Calculated properties

Calculations on HgZnS2 (R3m) with HSE06 yield a calculated max. energy gap near EF of 1.413 eV and a calculated energy separation between the highest filled and lowest empty states of 1.413 eV. Calculations on triclinic LiMnPO5 (P-1) with HSE12 yield a calculated max. energy gap near EF of 3.352 eV, a calculated energy separation between the highest filled and lowest empty states of 3.352 eV and a largest single-site spin moment (m_max) of 2.609 μB. Calculations on tellurium at the gallium position in 2H-gallium monophosphide (site fraction 1/18) with vdW-DF-cx yield a calculated max. energy gap near EF of 0.328 eV and a calculated energy separation between the highest filled and lowest empty states of 0.000 eV. In experiments on GaP (P63mc), the band gap is 2.19 eV (nanostructure, film, 10 K, photoluminescence excitation). Calculations on cadmium at the aluminum position in tetragonal InAlPAs (P-4m2) (dopant: Cd, 6.25%) with HSE06 (remark: doubtful: the k-mesh, or the interpolation on it, may be too coarse) yield a calculated max. energy gap near EF of 1.816 eV.